Calculated properties

HSE run on paraelectric lithium niobate finished: theoretical energy gap = 3.96 eV; vs experiment: LiNbO3 (R3c): optical gap = 3.95 eV (taking the gap as indirect, at an unstated temperature, by optical absorption, on a near-stoichiometric single crystal)
GGA-PBEsol run on ZrNiGa in P-62m finished: rigidity modulus = 82 GPa, elastic modulus = 208 GPa
r²SCAN run on HfZr₄N₄(31-2) surface in C2/m, slab: large finished: ΔE_H* (r2SCAN) = -0.77 eV
r2SCANh run on TlBi₃Si₆O₁₈ in P3 finished: theoretical Eg (direct) = 3.00 eV, theoretical E_gap with SO coupling = 2.94 eV, D_calc = 5.64 g cm⁻³, energy above the lowest-energy combination of other phases = 44 meV/atom
r²SCAN run on Sc₃TiN₄(201) surface in Cmmm (remark: on (201), next to N and Sc) finished: activation barrier Ea for H₂(ads) dissociation calculated with the r2SCAN functional = 0.64 eV, r²SCAN barrier height Eb for dissociative chemisorption of gaseous H₂ = 0.535 eV, adsorption energy ΔE_ads of H₂ dissociated into neighboring fragments, calculated with r2SCAN = 0.43 eV, r2SCAN transition-state energy for H₂ dissociation = 0.54 eV
r²SCAN run on CaZr2Ir2 in I4/mmm finished: compression modulus = 125 GPa
r2SCAN+rVV10 run on Y5Hg3 in P63/mcm finished: volume = 27.3 Å3/atom
r2SCAN+U run on CsCr₃O₈ in Pnma finished: volume = 15.5 Å3/atom; vs experiment: volume = 15.12 Å³/atom (diffraction)
the study of doping limits (r2SCAN+rVV10, against HSE06's band edges) run on Ag₂HgGeTe₄ in I-4 finished: E_CBM − E_pin for n-type doping = 0.27 eV, EF − EV at the p-type doping limit = 0.03 eV
r2SCAN+rVV10 run on HfZrOs₂(110) surface in Fm-3m finished: work function = 4.53 eV
RPBE run on LaPdSn2 in Cmcm, (131) surface finished: DFT (RPBE) adsorption energy for C* = 3.176 eV, RPBE Ead(CH₃) = 0.84 eV, RPBE ΔΔE_ads (C − CH₃) = 2.34 eV
r2SCANh run on Y3Ag4Sb(SO4)8 in Cm, no spin finished: theoretical Eg (direct) = 4.98 eV, D_calc = 3.78 g cm⁻³
HSE run on CsAg₃Se₂ in C2/m finished: theoretical energy gap = 0.98 eV
r²SCAN run on Gd₃AsS₂ in P-3m1 finished: compression modulus = 87 GPa
r²SCAN run on Ca₂TiIrO₆ in P2₁/c finished: compression modulus = 195 GPa
RPA, on RPBE's structures run on Hf6N5 in C2/m, (021) surface, sites: 1 finished: RPA adsorption energy of H = -1.21 eV
rev-vdW-DF2 run on Nb₂WSe₂S₄ in Cm finished: net magnetic moment μ = 0.00 Bohr magnetons per atom
r²SCAN run on Hf3ZrO8 in I-42m finished: rigidity modulus = 63 GPa, elastic modulus = 171 GPa
r2SCAN+rVV10 run on K₅ScO₄ in Pmmn finished: elongation of the crystal's equilibrium form = 1, ECS flatness = 1.34, Wulff area fraction of the main facet family = 38 %, mean surface energy of the equilibrium morphology = 0.49 J/m^2, nanoparticle formation energy (size 5 nm) = -1.881 eV per atom, particle sphericity from the Wulff construction = 0.899
r2SCAN+rVV10 run on Ag₂CdGeSe₄ in I-4, point defect V_Se⁰ finished: net moment change per monovacancy (ΔM_vac) = 0.00 μB
r2SCAN+U run on hexagonal perovskite barium nickelate finished: theoretical specific capacity for lithium insertion = 107 mAh/g
r²SCAN run on TmNiC₂(100) surface in Amm2, no spin finished: work function = 3.31 eV
r2SCAN+rVV10 run on PdHfTe₂ in Pmna finished: net magnetic moment μ = 0.00 Bohr magnetons per atom
r²SCAN run on MnPtZn₂(011) surface in Pmmn finished: work function = 3.99 eV
r²SCAN run on Pt2PdSi in Cmcm, (113) surface finished: surface energy = 1.61 J/m^2
r²SCAN run on InAlP₂(100) surface in P-4m2 finished: surface energy = 0.87 J/m^2
r²SCAN run on Ca₃Ga₄O₉ in Cmm2 finished: volume = 13.3 Å3/atom; vs experiment: volume = 13.39 Å³/atom (diffraction)
the study of a defect (r2SCAN+rVV10, against HSE06's band edges, with one trapped carrier's self-interaction removed) run on Mg₄CdTe₅ in P3m1, point defect Na_Mg finished: formation energy of the defect with the Fermi level at mid-gap, under growth conditions that favour it = 0.36 eV
r²SCAN run on CaFe₅As₃ in P2₁/m finished: E_f = -0.32 eV per atom
GGA-PBEsol run on Na₂CuAs in Cmcm finished: E_f = -0.34 eV per atom
r²SCAN run on Cs₂K₅Au₃ in Cmc2₁ finished: volume = 45.7 Å3/atom
r²SCAN run on Ta₁₈Al₆C₁₂O in P-62m, no spin finished: D_calc = 12.44 g cm⁻³, E_coh per atom = 7.73 eV per atom, Fermi-level density of states = 0.105 per eV per atom